HfFe5 [F-43m] was studied in PET-OMat-S (machine-learned potential) (remark: without LO-TO splitting), where its highest-frequency Γ mode without LO–TO splitting equals 388 1/cm.
Within r2SCAN+D3(BJ), calcium iodide [R-3m, no. 166] (remark: without LO-TO splitting) is found to have a highest-frequency Γ mode without LO–TO splitting of 207 1/cm.
RuSn4P4 [P1, no. 1] was studied in DFT-r2SCAN (remark: without LO-TO splitting), where its highest-frequency Γ mode without LO–TO splitting equals 361 1/cm.
gold(I) bromide [Cmme, no. 67] was studied in DFT (LDA) (remark: without LO-TO splitting), where its highest-frequency Γ mode without LO–TO splitting equals 242 1/cm.
In experiments on unstrained InSb (zinc blende, F-43m), the highest zone-centre phonon is 180 cm⁻¹ (Raman spectroscopy). indium antimonide [P4/nmm, no. 129] (at the lattice parameters of InBi) was studied in DFT (LDA) (remark: without LO-TO splitting), where its highest-frequency Γ mode without LO–TO splitting equals 145 1/cm.
Within PBEsol+SOC, Ti3Sn [Pm-3m, no. 221] (remark: without LO-TO splitting) is found to have a highest-frequency Γ mode without LO–TO splitting of 247 1/cm.
Experiment gives unstrained BiFeO3 (rhombohedral R3c) a highest zone-centre phonon of 525 cm⁻¹ (bulk sample, E mode, Raman spectroscopy). α-bismuth ferrite (-2% (10-10) biaxial strain) was studied in DFT-HSE06 (remark: without LO-TO splitting), where its highest-frequency Γ mode without LO–TO splitting equals 685 1/cm.
Li2CdSiSe3Te [Cm, no. 8] was studied in DFT-r2SCAN (remark: without LO-TO splitting), where its highest-frequency Γ mode without LO–TO splitting equals 428 1/cm.
When BaTi2O5 (C2) is measured, the highest zone-centre phonon is 881.5 cm⁻¹ (confocal Raman). barium dititanate [C2, no. 5] was studied in MACE-MPA-0 (machine-learned potential) (remark: without LO-TO splitting), where its highest-frequency Γ mode without LO–TO splitting equals 859 1/cm.
Within DFT-PBEsol, Ca2Ni3Sn [R-3m, no. 166] (remark: without LO-TO splitting) is found to have a highest-frequency Γ mode without LO–TO splitting of 253 1/cm.
SrMgO2 [P4/nmm, no. 129] was studied in MACE-MPA-0 (machine-learned potential) (remark: without LO-TO splitting), where its highest-frequency Γ mode without LO–TO splitting equals 583 1/cm.
Within DFT-r2SCAN, ScZrW4 [F-43m, no. 216] (-2.25% equibiaxial strain in (111), other strain components zero) (remark: without LO-TO splitting) is found to have a highest-frequency Γ mode without LO–TO splitting of 279 1/cm.
Cu3In2GaO6 [C2/m, no. 12] was studied in PET-OMat-S (machine-learned potential) (remark: without LO-TO splitting), where its highest-frequency Γ mode without LO–TO splitting equals 647 1/cm.
cesium hexafluorotitanate [P-3m1, no. 164] was studied in DFT-PBEsol (remark: doubtful: two programs disagree under PBEsol; without LO-TO splitting), where its highest-frequency Γ mode without LO–TO splitting equals 577 1/cm.
TaRh2Cu [Pmmm, no. 47] was studied in MACE-MPA-0 (machine-learned potential) (remark: without LO-TO splitting), where its highest-frequency Γ mode without LO–TO splitting equals 200 1/cm.
Within DFT-r2SCAN, La2IrTe [R-3m, no. 166] (remark: without LO-TO splitting) is found to have a highest-frequency Γ mode without LO–TO splitting of 151 1/cm.
Within DFT-PBEsol, CdHfF6 [Fm-3m, no. 225] (remark: without LO-TO splitting) is found to have a highest-frequency Γ mode without LO–TO splitting of 647 1/cm.
LaYTa2O8 [C2, no. 5] was studied in DFT-PBEsol (remark: without LO-TO splitting), where its highest-frequency Γ mode without LO–TO splitting equals 796 1/cm.
HfTiSi [P4/nmm, no. 129] (uniaxially strained by +1.6% along [110]) was studied in DFT-PBEsol (remark: without LO-TO splitting), where its highest-frequency Γ mode without LO–TO splitting equals 365 1/cm.
K3Ta2BiO9 [P-3m1, no. 164] was studied in MACE-MPA-0 (machine-learned potential) (remark: without LO-TO splitting), where its highest-frequency Γ mode without LO–TO splitting equals 813 1/cm.
Within DFT-PBEsol, Be4IrAl [F-43m, no. 216] (remark: without LO-TO splitting) is found to have a highest-frequency Γ mode without LO–TO splitting of 804 1/cm.
K2NaInI4 [P2/m, no. 10] (uniaxially strained by +0.75% along [010]) was studied in DFT-r2SCAN (remark: without LO-TO splitting), where its highest-frequency Γ mode without LO–TO splitting equals 131 1/cm.
In5GaAs3PSb2 [P1, no. 1] (+1.2% (010) biaxial strain) was studied in DFT-PBEsol (remark: without LO-TO splitting), where its highest-frequency Γ mode without LO–TO splitting equals 297 1/cm.
Measurements on unstrained I (Cmce) find a highest zone-centre phonon of 189.3 cm⁻¹ (Raman spectroscopy). iodine [P2/c, no. 13] (+2% (001) biaxial strain) was studied in rVV10 (remark: without LO-TO splitting), where its highest-frequency Γ mode without LO–TO splitting equals 140 1/cm.
Within DFT-HSE06, LaZnGa [P4/nmm] (remark: without LO-TO splitting) is found to have a highest-frequency Γ mode without LO–TO splitting of 181 1/cm.
Within PET-OMat-S (machine-learned potential), EuMnCoP2 [I-4m2, no. 119] (remark: without LO-TO splitting) is found to have a highest-frequency Γ mode without LO–TO splitting of 415 1/cm.
InSbS3 [Cmc21, no. 36] (at the lattice parameters of InAsS3) was studied in r2SCAN+D3(BJ) (remark: without LO-TO splitting), where its highest-frequency Γ mode without LO–TO splitting equals 346 1/cm.
CsAlSbH [R3m, no. 160] was studied in PET-MAD-S 1.6 (machine-learned potential) (remark: without LO-TO splitting), where its highest-frequency Γ mode without LO–TO splitting equals 1610 1/cm.
hexagonal tungsten carbide (+3% (11-20) biaxial strain) was studied in DFT-PBEsol (remark: without LO-TO splitting), where its highest-frequency Γ mode without LO–TO splitting equals 585 1/cm.
CsCl-type TiRu ([001]–[110] shear strain: +6.75%) was studied in DFT-PBEsol (remark: without LO-TO splitting), where its highest-frequency Γ mode without LO–TO splitting equals 250 1/cm.
Within PET-OMAD-S (machine-learned potential), Rb2YGaBr6 [R-3, no. 148] (remark: without LO-TO splitting) is found to have a highest-frequency Γ mode without LO–TO splitting of 182 1/cm.
Al2Te2BrI [Cm, no. 8] was studied in HSE06+D3 (remark: without LO-TO splitting), where its highest-frequency Γ mode without LO–TO splitting equals 445 1/cm.